Y12O11(O2)7 (P1) by r2SCAN+rVV10 -> ρ_calc 5.17 g/cm^3, energy relative to competing phases 40 meV/atom, cohesive energy of the solid 6.50 eV/atom
Os4ZnAl6Si (P1) by DFT (r2SCAN) -> modulus of elasticity in shear 124 GPa, elastic modulus (E) 310 GPa
Zn2BeTe3 (Cmc21), (1 0 0) facet by the study of adsorption in HSE06 (starting from r2SCAN+rVV10's structures) -> CO adsorption energy (HSE06) -0.18 eV
Ca2Si3O8 (P21/c) by HSEsol -> computed smallest direct band-gap energy E_g,dir 6.25 eV, ρ_calc 2.76 g/cm^3, energy relative to competing phases 70 meV/atom
La10Ir23 (P-3m1) by DFT (r2SCAN) -> ΔE_f -0.68 eV/atom
Rb14Si4Te3F24 (R3) by DFT (r2SCAN) -> bulk elastic modulus 17 GPa
K2W3S4 (Pm-3m) by hybrid DFT (HSE06) -> computed energy band gap 0.00 eV
KCu3Cr6O12 (P-62m) by DFT (r2SCAN) -> mean surface energy of the equilibrium morphology 0.66 J m⁻², Wulff area fraction of the main facet family 55 %, flatness of the equilibrium crystal shape 2.55, elongation of the Wulff shape 1, sphericity of the equilibrium crystal shape 0.78, formation energy E_f of 5 nm NPs -1.888 eV/atom
Ba8Bi3AsSe2 (C2) by DD-r2SCANH with spin-orbit coupling -> computed energy band gap 1.30 eV
KRhGeSeS3 (R-3) by DFT (r2SCAN) -> magnetization M 0.00 μB/atom
Ni3Sn (Pmmn), (010) surface, no spin by DFT (r2SCAN) -> surface energy σ 1.58 J m⁻²
boron oxide (Pbcn) by DFT (r2SCAN) -> bulk elastic modulus 164 GPa [experiment: B2O3 (Cmc21): bulk modulus 169.9 GPa (XRD equation of state)]